DFT results

cadmium zinc sulfide CdZnS₂ [P4̄m2, #115]; PBE+D3(BJ) (remark: without LO-TO splitting); maximum zone-center phonon frequency (no LO-TO splitting) 308 cm⁻¹
B3 beryllium selenide, external pressure of 6 GPa; DFT-PBEsol (remark: without LO-TO splitting); maximum zone-center phonon frequency (no LO-TO splitting) 559 cm⁻¹; vs expt.: BeSe (F-43m): highest zone-centre phonon 501 cm⁻¹ (film, Raman scattering)
Ru₂P (diruthenium phosphide) [Fm3̄m, #225]; DFT-PBEsol (remark: without LO-TO splitting); maximum zone-center phonon frequency (no LO-TO splitting) 369 cm⁻¹
cubic lithium sulfide; PET-MAD-S 1.6 (machine-learned potential) (remark: without LO-TO splitting); maximum zone-center phonon frequency (no LO-TO splitting) 373 cm⁻¹; vs expt.: highest zone-centre phonon 373 cm⁻¹ (powder, Raman spectroscopy)
B₂PSb [R3m, #160], (0001) biaxial strain, ε_∥ = +3%, ε_⊥ = 0; MACE-MPA-0+D3(BJ) (machine-learned potential) (remark: without LO-TO splitting); maximum zone-center phonon frequency (no LO-TO splitting) 546 cm⁻¹
rock-salt niobium carbide, external pressure of 7.5 GPa; DFT-PBE (remark: without LO-TO splitting); maximum zone-center phonon frequency (no LO-TO splitting) 543 cm⁻¹; vs expt.: NbC (Fm-3m) at ambient pressure: zone-centre TO phonon 17 THz (zone-centre optical mode, TO and LO not distinguished)
intermetallic RhCuAl₂ [P3m1, #156]; PET-MAD-S 1.6 (machine-learned potential) (remark: without LO-TO splitting); maximum zone-center phonon frequency (no LO-TO splitting) 379 cm⁻¹
zirconium hafnium carbide Zr₂HfC [P6₃/mmc, #194]; DFT-PBEsol (remark: without LO-TO splitting); maximum zone-center phonon frequency (no LO-TO splitting) 558 cm⁻¹